Calculated properties

formula; symmetry; case; theory; remark; result; expt.
Gd2BiO2; I4/mmm; +1% uniaxial strain along [001]; HSE12; -; volume 21.0 Å³/atom; -
A15 V3Au; Pm-3n; -; r2SCAN+SOC; -; volume 14.1 Å³/atom; V3Au (Pm-3m): volume 15.57 Å³/atom (diffraction)
AgIrRu2; No. 47; -; HSE06; doubtful: it includes the strain energy of another functional's geometry; formation energy 0.46 eV/atom; -
Ba2AlIn3Se4Te4; Pm; -; r2SCAN+D3(BJ)-ATM; -; "hole mass (harmonic mean over directions) 0.762 m_e; energy of mixing from BaAl2Se2Te2 and BaIn2Se2Te2 in the Cccm structure 5.181 meV/atom"; -
InBiS3; No. 11; +0.8% biaxial strain in the (010) plane; PBEsol; without LO-TO splitting; highest zone-center phonon 289 cm-1; -
Ta3VCr8; P-4m2; -; PET-OMat-S (machine-learned potential); -; "shear modulus (Hill average) 66.87 GPa; Young's modulus (Hill average) 183.3 GPa; elastic constant C11 327.6 GPa; elastic constant C12 186.8 GPa; elastic constant C13 193.6 GPa; elastic constant C33 318.7 GPa"; -
Zn3NaKO4; No. 8; -; PBEsol; -; "shear modulus (Hill average) 29.73 GPa; Young's modulus (Hill average) 79.54 GPa; Poisson's ratio (Hill average) 0.338; longitudinal speed of sound in a polycrystal 5.217 km/s; transverse speed of sound in a polycrystal 2.583 km/s"; -
B4N3P; No. 8; -; GLLB-SC; -; hole mass (harmonic mean over directions) 0.331 m_e; -